According to RPBE, the (011) surface of La3Pt4Al4 in Immm has a RPBE-calculated hydrogen adsorption energy ΔE_H* of -0.22 eV.
According to r²SCAN, LaScSi in I4/mmm has a ΔH_f of -0.70 eV per atom.
At the r²SCAN level, Sc2PdIn in P4/mmm shows a ΔH_f of -0.73 eV per atom.
At the r²SCAN+rVV10 level, the (021) surface of Na2GeSe3 in P21/c (remark: perhaps lowered by a distortion) shows a specific surface energy of 0.39 J/m2.
According to r²SCAN, Ca2BiMnO6 in Cmc21 (window: 600 1000) has a ν of the strongest IR band within 600–1000 cm⁻¹ of 772 cm^-1, an integrated molar absorption coefficient of the strongest IR line from 600 to 1000 cm⁻¹ of 935 km/mol per formula unit, a volume-normalized sum of IR mode intensities from 600 to 1000 cm⁻¹ of 18.33 km/mol per Å³, a fraction of the full-spectrum IR intensity in the strongest line between 600 and 1000 cm⁻¹ of 13 % and a highest Γ-point phonon frequency without LO–TO splitting of 815 cm^-1.
At the r²SCAN level, W7TeO24 in P1 shows a B_0 of 54 GPa.
At the r²SCAN level, Rb2Li2SiO4 in P-1 shows a ρ_calc of 3.60 g cm⁻³, an energy above the lowest-energy combination of other phases of -18 meV/atom and a cohesive energy (E_coh) of 4.69 eV per atom.
In the lab, SrCoP2O7 (P21/c) shows a volume of 12.65 Å³/atom (diffraction). According to r²SCAN+U, SrCoP2O7 in P21/c has an atomic volume of 12.7 A^3/atom.